Simulation summary

Calculations on LaSF in P-6m2, hexagonal with HSE12s yield a theoretical band-gap energy of 2.6 eV. Experimentally, LaSF (P4/nmm) has an optical gap of 2.8 eV (at an unstated temperature).

With HSE06, we obtain for the (110) surface of zinc-blende InP in F-43m (10.4 Å film) a theoretical band-gap energy of 1.7 eV. In the lab, bulk InP (cubic (-43m), F-43m) shows a band gap of 1.35 eV.

Calculations on a (110) slab of CaTiF6 (calcium titanium fluoride) in Fm-3m, cubic (slab thickness = 11.6 Å) with r2SCAN yield a theoretical band-gap energy of 4.2 eV.

Calculations on a (001) slab of Al2O3 (aluminum oxide) in P2_1/c, monoclinic (slab thickness = 10.1 Å) with HSE12s yield a theoretical band-gap energy of 4.6 eV. In the lab, bulk Al2O3 (R-3c) shows a band gap of 9.0 eV.

Calculations on a (10-10) slab of intermetallic YNiIn in P-62m, hexagonal (slab thickness = 19.1 Å) with WC yield a theoretical band-gap energy of 0.0 eV.

Calculations on the (110) surface of YScAgCu in P4mm (9.5 Å film) with HSEsol yield a theoretical band-gap energy of 0.0 eV.

With r2SCAN+D3(BJ), we obtain for a two-dimensional structure of ScHfTe4 (scandium hafnium telluride) in P2/m, monoclinic (2L) a theoretical band-gap energy of 0.0 eV.

With HSE06, we obtain for a (10-10) slab of intermetallic CaPd2NiGa4 in R-3m, rhombohedral (slab thickness = 3.6 Å) a theoretical band-gap energy of 0.0 eV.